BiB3O6 [Pca21]
functional: DFT (r2SCAN)
r2SCAN high-frequency relative permittivity: 4.15
experiment: BiB3O6 (monoclinic, C2): electronic permittivity = 3.3 (single crystal, along c, 300 K, polarized IR reflectivity)

rhombohedral KSiB3 [No. 166]
functional: DFT (r2SCAN)
r2SCAN high-frequency relative permittivity: 7.41

orthorhombic CsAgHfSe3 [No. 63]
functional: DFT (r2SCAN)
r2SCAN high-frequency relative permittivity: 7.40

WF6 [Pnma]
functional: DFT (r2SCAN)
r2SCAN high-frequency relative permittivity: 2.31

cubic Pb2CoTaO6 [No. 225]
functional: DFT (r2SCAN)
r2SCAN high-frequency relative permittivity: 7.49

monoclinic CdP2H [No. 13]
functional: DFT (r2SCAN)
r2SCAN high-frequency relative permittivity: 7.42

tetragonal As2O5
functional: DFT (r2SCAN)
r2SCAN high-frequency relative permittivity: 3.37

tetragonal Cd4PoTe3 [No. 121]
functional: DFT (r2SCAN)
r2SCAN high-frequency relative permittivity: 8.23

rhombohedral CdAl3Sb3Se [No. 160]
functional: DFT (r2SCAN)
r2SCAN high-frequency relative permittivity: 9.68

rhombohedral Sc2Te2Se [No. 166]
functional: DFT (r2SCAN)
r2SCAN high-frequency relative permittivity: 11.03

tetragonal ordered Hg0.4Cd0.6Te0.2S0.8 [No. 119]
functional: DFT (r2SCAN)
r2SCAN high-frequency relative permittivity: 8.81

orthorhombic B2AsP [No. 33]
functional: DFT (r2SCAN)
r2SCAN high-frequency relative permittivity: 9.03